Calculated properties

Calculations on NaSrRhF6 [P312, trigonal] ((0001) biaxial strain, ε∥ = +2.4%, ε⊥ = 0) with TPSS yield a theoretical band gap of 2.39 eV.

Calculations on Bi3AsS2Te4 [R3m, rhombohedral] (fixed Bi3SbS2Te4 cell) with PBEsol+D3(BJ) yield a theoretical band gap of 0.22 eV.

With vdW-DF-C09, we obtain for PtTaNbTe6 [Cm, monoclinic] ((001)-plane biaxial strain: +1.5%) a theoretical band gap of 0.00 eV.

With DD-RSH-CAM, we obtain for LiZrRhPb [F-43m, cubic] a theoretical band gap of 1.42 eV.

Calculations on YbNbO4 [I41/amd] with DD-r2SCANH (remark: 4f levels left out) yield a theoretical band gap of 6.76 eV. In the lab, YbNbO4 (C2/c) shows an optical gap of 4.9 eV (from a fit with excitons, not a Tauc plot, at room temperature, by diffuse reflectance, on a powder).

Calculations on PbMgSn2S4 [Cmmm] with LDA (VWN) yield a theoretical band gap of 0.00 eV.

Calculations on ZnInGeAs3 [Cm] (-3% biaxial strain in the (001) plane) with DFT-HSE06 (remark: doubtful) yield a theoretical band gap of 0.40 eV.

With WC, we obtain for Rb3O4F [I4/mmm] a theoretical band gap of 0.00 eV.

Calculations on α-ThSi2-type lanthanum disilicide [I4_1/amd, tetragonal] with HISS yield a theoretical band gap of 0.00 eV. In the lab, LaSi2 (I41/amd) shows a band gap of 0 eV (tetragonal, a metal, no gap).

Calculations on V6SnSb [Pm-3, cubic] with HISS yield a theoretical band gap of 0.00 eV.

With HSE12, we obtain for C4H20Cl6Ir2O6 [P-1, triclinic] (uniaxial strain ∥ [100]: +3%, transverse dimensions constant) a theoretical band gap of 4.27 eV.

Calculations on C16H10HgN4S4 [C2, monoclinic] with rVV10 yield a theoretical band gap of 2.12 eV.